Calculated properties

Calculations on CuMn2O4 [P2/m] with r2SCAN+rVV10 yield a cell volume per atom of 12.2 A^3/atom. When CuMn2O4 (Fd-3m) is measured, the volume is 10.25 Å³/atom (diffraction).
Calculations on hexagonal CaEuNH [P63mc, No. 186] with BEEF-vdW yield a cell volume per atom of 17.2 A^3/atom.
With r²SCAN, we obtain for tetragonal BaRuO4 [I-42m, No. 121] a cell volume per atom of 18.5 A^3/atom.
With r²SCAN, we obtain for rhombohedral Li4Ti3Cl8 [R3m, No. 160] a cell volume per atom of 17.8 A^3/atom.